{"formula": "monoclinic GaGeIr", "sg": "#12", "xc": "r2SCAN meta-GGA", "total magnetic moment per atom [Bohr magnetons per atom]": 0.00}
{"formula": "YNiBeB", "sg": "P212121", "xc": "r2SCAN meta-GGA", "total magnetic moment per atom [Bohr magnetons per atom]": 0.00}
{"formula": "MgSnN2", "sg": "Pbam", "case": "wavelength: 470, thickness: 500, diameter: 20, bias: 1.2, gap: HSE06, bands: semilocal", "xc": "AMSET (on r2SCAN's bands)", "electron mobility in the photodiode [cm² V⁻¹ s⁻¹]": 1293.1, "mobility μ_p of holes in the photodiode material [cm² V⁻¹ s⁻¹]": 12.0}
{"formula": "orthorhombic B2IrLaRu2", "sg": "#65", "xc": "r2SCAN meta-GGA", "incompressibility [GPa]": 232}
{"formula": "rhombohedral Bi2Ge3Te6", "sg": "#166", "xc": "HSE06 hybrid DFT", "theoretical lowest direct bandgap [eV]": 0.94, "measured": "band gap = 0.24 eV (0 K, intrinsic conductivity against temperature)"}
{"formula": "tetragonal ordered Mg0.5Zn0.5O(100)", "sg": "#115", "xc": "r2SCAN meta-GGA", "surface formation energy [J m⁻²]": 1.36}
{"formula": "tetragonal Ir3Mg2V", "sg": "#123", "xc": "Meep, on r2SCAN", "ER of the wire-grid polarizer (WGP) at 365 nm [dB]": 34.0, "transmission of the wire grid at 365 nm [%]": 67}
{"formula": "monoclinic AlBCaO4", "sg": "#15", "xc": "r2SCAN meta-GGA", "total magnetic moment per atom [Bohr magnetons per atom]": 0.00}